Computed values

Compound & Space group & System & Theory & Result & experimental value \\
\hline
trigonal CaInMg2N3 & P3m1 & - & DFT (r2SCAN) & magnetic moment per atom 0.0 μB/atom & - \\
tetragonal AlInNa2Se4 & I-4 & - & r²SCAN+rVV10 & V/N 27 A^3/atom & - \\
hexagonal CCdFO3Rb & P-6c2 & gap: HSE06, wavelength: 589, thickness: 500 & r²SCAN with independent particles and HSE06's gap, at 589 nm & real part of the refractive index at 589 nm (provided the direct gap exceeds the photon energy) 1.61; Δn at 589 nm (for hν < direct E_g) 0.116 & - \\
orthorhombic AlMnSi & Fdd2 & - & DFT (PBE) & density 4.97 g/cm3; energy relative to the most stable decomposition products 31 meV atom⁻¹; crystal binding energy relative to isolated atoms 4.32 eV per atom & - \\
SrBe2CrN4 & P31c & - & DFT (r2SCAN) & density 3.69 g/cm3; energy relative to the most stable decomposition products 77 meV atom⁻¹; crystal binding energy relative to isolated atoms 4.96 eV per atom & - \\
orthorhombic CrGaS3 & Fddd & - & DFT (PBE) & V/N 19 A^3/atom & - \\
cubic ClFNa6O8S2 & Fm-3m & - & hybrid DFT (HSE06) & V/N 14 A^3/atom & volume 14.19 Å³/atom (diffraction) \\
AgAuS & Cmme & - & DFT (r2SCAN) & formation enthalpy -0.1 eV per atom & - \\
rhombohedral AcClS & R-3m & - & DFT (r2SCAN) & density 5.50 g/cm3; energy relative to the most stable decomposition products -10 meV atom⁻¹; crystal binding energy relative to isolated atoms 5.30 eV per atom & - \\
SeI2O6 & C2/c & - & r²SCAN+rVV10 & density 4.74 g/cm3; energy relative to the most stable decomposition products 73 meV atom⁻¹; crystal binding energy relative to isolated atoms 2.88 eV per atom & - \\
orthorhombic BiCsInSb & Cmme & - & r²SCAN+rVV10 & V/N 42 A^3/atom & - \\
infinite-layer CuO2Sr & P4/mmm & - & HSE06+D3 & calculated E_g (direct) 2.75 eV; density 5.98 g/cm3 & CuO2Sr (Cmcm): optical gap 1.42 eV (roughly, for light polarised along the Cu–O chains, at 300 K, by optical absorption and photoreflectance, on a single crystal), density 5.32 g/cm³ (single crystal, X-ray density) \\